Calculated properties

- silver aluminium diselenide in R-3m: DFT-HSE06 calculated band gap 1.04 eV [measured: AgAlSe2 (I-42d): band gap 2.7 eV (powder, diffuse reflectance)]
- intermetallic Cr4Mg in I4/m: vdW-DF3-opt1 density of states within about 0.2 eV of the Fermi level 0.856 states/eV per atom
- Al2Ga2NAs3 in Cm: DFT-r2SCAN volume 19.2 Å³ per atom
- wurtzite cadmium monosulfide in P6_3mc, +1.5% biaxial strain in (11-20), no Poisson relaxation: MACE-MPA-0 (machine-learned potential) energy relative to the unstrained cell 4.100 meV/atom, mean in-plane stress, positive in tension 1.618 GPa